First-principles data

## GaAlCl4 (space group P21/c), (001) surface, 9.4 Å film
hybrid DFT (HSE06) results
calculated E$_g$^dir: 5.361 eV

## BaCuBi (110) (space group I4$_1$md, #109), 5.0-Å-thick slab
HISS results
calculated E$_g$^dir: 0.944 eV

## Cs$_3$K$_2$AgSb$_2$ (space group R$\bar{3}$m, #166)
DFT (PBEsol) results
calculated E$_g$^dir: 1.455 eV

## silver antimony disulfide (001) (space group P2/c, #13), 16.2-Å-thick slab
hybrid DFT (HSE06) results
calculated E$_g$^dir: 1.517 eV
expt.: bulk AgSbS2 (miargyrite, monoclinic, Cc): band gap = 1.72 eV (powder, diffuse reflectance spectroscopy)